Simulation summary

r2SCAN predicts that monoclinic TiNbSn2 (Pm) has a formation energy of -0.25 eV/atom.
r²SCAN+rVV10 gives Ca3LaSb3 (R3c) a formation energy of -1.32 eV/atom.
r2SCAN predicts that monoclinic K2Ba4Hf4RuOsO18 (P2/m) has a bulk modulus of 174 GPa.
r2SCAN gives CoPd4B (C2/m) a largest atomic moment of 1.65 μB, a magnetisation of 0.00 T, a size of the spin polarisation at Fermi level of 0.00 % and a lead of parallel spins over the best other order of -5 meV per magnetic atom.
r²SCAN+rVV10 gives monoclinic YPS4 (P2_1/c) a volume of 26.0 Å³/atom. As measured, YPS4 (I41/acd) has a volume of 22.47 Å³/atom (diffraction).
r²SCAN+rVV10 predicts that tetragonal Cu4SnO4 (P4_2/nmc) has a formation energy of -0.64 eV/atom.
r2SCAN predicts that orthorhombic Ag2SiO3 (Aem2) has a volume of 14.0 Å³/atom. Measurements on Ag2SiO3 (P212121) find a volume of 13.35 Å³/atom (diffraction).
r2SCAN predicts that hexagonal Zr2Ta2CuC3 (P6_3/mmc) has a density of 9.96 g/cm³, an energy above competing phases of 138 meV/atom, a cohesive energy of 7.38 eV/atom and a states at Fermi level of 0.38 per eV per atom.
r²SCAN+DMFT at 600 K with a fixed double counting gives Ba2Fe3IrAs4 (Ibam) a magnetic ions' share of the states at the poorer edge of the gap by DMFT, taken as 0 if there is no gap or a wide band sets it of 0.00 %.
PBEsol+DMFT at 600 K with a fixed double counting, paramagnetic gives Pd3S8 (R-3) a paramagnet's gap by DMFT of 0.0 eV, a mass enhancement by DMFT of 1.10, an electronic heat capacity coefficient γ by DMFT, per formula unit of 12.1 mJ/(mol K²), a largest instantaneous local moment along one axis by DMFT of 0.94 μB and a paramagnet's largest lasting local moment along one axis by DMFT of 0.08 μB.
HSE06 predicts that orthorhombic Be7Si2O11 (C222) has a calculated band gap of 8.24 eV.
r2SCAN gives the hexagonal MnFe5(10-12) surface (P6_3mc) a surface energy of 2.06 J/m2.
r2SCAN gives tetragonal K2InGaO4 (I-4) a bulk modulus of 56 GPa.
r²SCAN+rVV10 gives monoclinic TiMn3RuP4 (P2_1/m) a volume of 13.6 Å³/atom.
r2SCAN predicts that zincblende Sn0.5Ge0.5 has a volume of 28.8 Å³/atom.
r2SCAN predicts that rhombohedral ScInO3 (R3c) has a formation energy of -2.81 eV/atom.
r²SCAN+rVV10 predicts that monoclinic CdAl3Sb5 (P2/c) has a net magnetic moment of 0.00 μB/atom.
r²SCAN+DMFT at 600 K predicts that rhombohedral HfVO3 (R3c) (double counting: following, bands: r2scan, kelvin: 600) has a magnetic ions' share of the states at the poorer edge of the gap by DMFT, taken as 0 if there is no gap or a wide band sets it of 51 %.
r2SCAN predicts that the tetragonal BePdW2O8(1 0 2) surface (P4_2/m) (remark: perhaps lowered by a distortion) has a surface energy of 0.48 J/m2.
HSE06 predicts that Fe11O16 (Pm) has a calculated band gap of 0.65 eV.
PBEsol gives Nb3N (C2221) a shear modulus of 71 GPa and a Young's modulus of 192 GPa.
r2SCAN gives tetragonal Fe11CuAl22 (P4/mmm) a largest atomic moment of 1.05 μB, a magnetisation of 0.00 T, a size of the spin polarisation at Fermi level of 0.00 % and a lead of parallel spins over the best other order of -18 meV per magnetic atom.
r2SCAN predicts that the monoclinic Ni4AlSi3(1 0 -1) surface (Pm) (treated as non-magnetic) has a surface energy of 2.03 J/m2.
r²SCAN+rVV10 predicts that RuInAs2 (P21/c) (no spin) has a formation energy of -0.33 eV/atom.